Compound	Space group	Case	observed	Functional	Remark	Result
Sn	Fm-3m	[111] axis strained uniaxially by +2.4%	unstrained Sn (I41/amd): volume = 27.05 Å³/atom (diffraction)	LDA	doubtful: the k-mesh, or the interpolation on it, may be too coarse	volume 26 Å³ per atom
LaYTa2O8	C2	-	-	r2SCAN	-	computed band gap 4.6 eV